At the rev-vdW-DF2 level, monoclinic CrTlOCl4 in C2 (on the lattice of MoTlOCl4) shows a largest spin moment on one atom of 1.014 μB. At the rMS-RPBEl level, tetragonal ScPt2Cd in P4/mmm (on the lattice of ScPt2Zn) shows a density of states within about 0.2 eV of the Fermi level of 0.256 states/eV per atom and a mean Fermi velocity of 7.897 10⁵ m/s. According to PET-MAD-S 1.6 (machine-learned potential), LaAgBiF in P4/nmm has a formation energy of -1.84 eV per atom. At the rigid-ion Morse (force field) level, rhombohedral ScMg3AlO6 in R3m shows a shear modulus (Hill average) of 50.83 GPa, a Young's modulus (Hill average) of 137.8 GPa, an elastic constant C11 of 230.3 GPa, an elastic constant C12 of 135.0 GPa, an elastic constant C13 of 109.2 GPa and an elastic constant C33 of 266.1 GPa. According to DFT (r2SCAN), monoclinic HfSi4C4Sn in Cm (+3% biaxial strain in the (001) plane, other dimensions held) has an energy relative to the unstrained cell of 26.00 meV/atom and a mean in-plane stress, positive in tension of 9.479 GPa. According to DFT-LDA, tetragonal SiH8 in I-4m2 (at 1 GPa) has a computed band gap of 5.46 eV. According to DFT (r2SCAN), orthorhombic Zn2Cd2SeTe3 in Amm2 has a density of 5.616 g/cm³, a mean distance to the nearest neighbour of 2.624 Å, a lattice constant a of 4.378 Å, a lattice constant b of 8.798 Å, a lattice constant c of 12.55 Å and a mean distance from the Zn site to its 4 nearest neighbours of 2.624 Å. At the hybrid DFT (HSE06) level, monoclinic SrV2MoO8 in C2/m (-2.25% biaxial strain in the (010) plane) shows a net magnetic moment of 0.17 μB per atom. According to hybrid DFT (HSE06), tetragonal ErFeGa5 in P4/mmm has a density of states within about 0.2 eV of the Fermi level of 0.276 states/eV per atom, a spin polarisation near the Fermi level of -11.45 % and a largest spin moment on one atom of 2.986 μB. As measured, Sr2CN2Cl2 (C2/m) has a volume of 20.98 Å³/atom (diffraction). According to hybrid DFT (HSE06), Sr2CN2Cl2 in P-3m1 has a volume of 24.5 Å³ per atom. According to PET-MAD-S 1.6 (machine-learned potential), MgHg3SeTe3 in P3m1 (remark: without LO-TO splitting) has a highest zone-center phonon frequency of 263 cm⁻¹. According to DFT (r2SCAN), Cd2Ga2O5 in R3m (+1.8% shear strain between [0001] and [11-20]) has an energy relative to the unstrained cell of 0.277 meV/atom and a shear stress of 0.344 GPa. At the PET-MAD-S 1.6+D3(BJ) (machine-learned potential) level, rhombohedral InGa2Al3As6 in R3 shows a formation energy of -0.49 eV per atom. At the MACE-MPA-0 (machine-learned potential) level, orthorhombic TiPtCoCu in Pmmm shows a shear modulus (Hill average) of 93.24 GPa, a Young's modulus (Hill average) of 242.3 GPa, a Poisson's ratio (Hill average) of 0.300, a longitudinal speed of sound in a polycrystal of 5.339 km/s, a transverse speed of sound in a polycrystal of 2.856 km/s and an elastic Debye temperature of 401.1 K. According to HSE06+D3, cubic He in Fm-3m (at 4 GPa) has a computed smallest direct gap of 21.83 eV, a shear modulus (Hill average) of 7.70 GPa, a Young's modulus (Hill average) of 20.50 GPa, an elastic constant C11 of 25.34 GPa, an elastic constant C12 of 17.61 GPa and an elastic constant C44 of 12.19 GPa. According to hybrid DFT (HSE06), rhombohedral Ca3SiN3 in R-3 has a computed smallest direct gap of 1.396 eV.